Computed values

[DFT (r2SCAN)] C₆Si₄TaTi [No. 156], -1.2% equibiaxial strain in (10-10): volume = 11.2 Å³ per atom
[r²SCAN+rVV10] hcp Ni [P63/mmc], +1.5% shear strain between [1-100] and [11-20]: density of states N(E) averaged over approximately EF ± 0.2 eV = 1.465 states/eV per atom, average Fermi velocity = 2.643 10⁵ m/s, spin polarisation of the electronic states near the Fermi level = -80.04 %, maximum local spin moment = 0.696 μ_B [experiment: unstrained Ni (Fm-3m): ordered moment = 0.62 μB (for Ni, neutron scattering)]
[DFT-PBEsol] LaNiSn2Ge [I4mm]: volume = 21.6 Å³ per atom
[DFT-PBEsol] AlGeV₆ [No. 38]: volume = 13.3 Å³ per atom
[DD-PBE0] 4H-tin disulfide [No. 186]: theoretical Eg^dir = 2.470 eV [experiment: SnS2 (CdI2 type, P-3m1): smallest direct gap = 2.88 eV (single crystal, forbidden direct transitions, optical absorption)]
[r²SCAN+D3(BJ)-ATM] Ga₂MgSc [No. 123] (remark: doubtful): average Fermi velocity = 8.312 10⁵ m/s
[DFT (r2SCAN)] Ca₂Mg₃Zn [No. 166]: lattice parameter along the a axis = 6.061 angstrom, unit-cell edge length c = 14.64 angstrom, crystallographic density Dx = 2.336 g cm⁻³, ⟨dNN⟩ = 3.168 angstrom
[DFT-PBEsol] Hf2MoAl3 [R-3m]: basal-plane ρλ = 18.33 10⁻¹⁶ Ω m², c-axis resistivity scaling figure of merit (ρ0λ) = 10.14 10⁻¹⁶ Ω m², ν (Hill average) = 0.241, longitudinal sound speed in the polycrystalline material = 5.552 km s⁻¹, vt (polycrystal) = 3.244 km s⁻¹, elastic Debye temperature θD = 415.0 K
[PET-MAD-S 1.6 (machine-learned potential)] SnGePb6 [P3m1]: compression modulus = 35 GPa
[DFT (r2SCAN)] strontium gallium tantalate (Sr₂GaTaO₆) [No. 87]: volume = 12.3 Å³ per atom [experiment: volume = 12.27 Å³/atom (298 K, diffraction)]
[PET-OMAD-S (machine-learned potential)] Ga₆ScY₂ [No. 191]: formation energy per atom = -0.65 eV/atom
[DFT-PBEsol] Mo₂RhTi₂ [No. 139]: elastic stiffness coefficient c33 = 370.1 GPa, elastic stiffness coefficient c44 = 90.00 GPa, polarization-averaged intraband plasma energy = 3.977 eV, intraband plasma energy for polarisation parallel to the basal plane = 4.539 eV, ρ0λ averaged over transport directions = 15.80 10⁻¹⁶ Ω m², basal-plane ρλ = 11.82 10⁻¹⁶ Ω m²
[EAM (force field)] L10 FeNi, ε_[100] = +1.5%, uniaxial: E_strain = 1.498 meV atom⁻¹, axial stress under uniaxial loading (tensile positive) = 2.927 GPa
[r²SCAN0] strontium oxide (SrO) [No. 194], from an initial WZ structure: theoretical Eg^dir = 4.928 eV, ΔE relative to the B1 phase = 91.67 meV atom⁻¹ [experiment: SrO (NaCl structure, Fm-3m): smallest direct gap = 5.79 eV (2 K, at X)]
[hybrid DFT (HSE06)] LaAuS2 [P21/m]: theoretical E_gap = 2.28 eV
[DFT (r2SCAN)] CeCl₆CsNa₂ [No. 146]: theoretical E_gap = 1.20 eV